SrTiO3 [P4/mbm] | rigid-ion Morse (force field) | volume 12.1 Å³/atom; vs experiment: SrTiO3 (Pm-3m): volume = 11.91 Å³/atom (diffraction)
rhombohedral ordered In0.8Al0.2P0.6Sb0.4 [No. 160] | PET-MAD-S 1.6+D3(BJ) (machine-learned potential) | volume 27.7 Å³/atom
SnSi [Cmc21] | r2SCAN | volume 27.2 Å³/atom
orthorhombic ordered Cd0.4Zn0.6Se0.8Te0.2 [No. 44] | Stillinger-Weber (force field) | volume 25.7 Å³/atom
tetragonal SrPdPtAs2 [No. 129] | PET-OMat-S (machine-learned potential) | volume 20.5 Å³/atom
rhombohedral ordered Cd0.75Zn0.25Te0.75S0.25 [No. 160] | r2SCAN | volume 30.6 Å³/atom
monoclinic ordered PdCd0.5Hg1.5Al [No. 6] | MACE-MPA-0 (machine-learned potential) | volume 19.9 Å³/atom
trigonal ScGe2SbS5 [No. 156] | rev-vdW-DF2 | volume 21.4 Å³/atom
tetragonal Ti2RuAl [No. 123] | MACE-MPA-0 (machine-learned potential) | volume 15.1 Å³/atom
Ta3NbO10 [Pm] | r2SCAN | volume 17.3 Å³/atom
monoclinic InGa2AsP2 [No. 9] | PET-OMat-S (machine-learned potential) | volume 23.5 Å³/atom
Cu2TlSe2 [I4/mmm] | PET-MAD-S 1.6 (machine-learned potential) | volume 21.2 Å³/atom
tetragonal ThGeO4 [No. 141] | r2SCAN | volume 14.4 Å³/atom; vs experiment: volume = 14.24 Å³/atom (diffraction)
bcc Na | LDA | volume 33.4 Å³/atom; vs experiment: volume = 39.49 Å³/atom (293 K, diffraction)
monoclinic AlSc2N3 [No. 12] | LDA | volume 10.0 Å³/atom
KNaGa2Te4 [I422] | rev-vdW-DF2 | volume 30.1 Å³/atom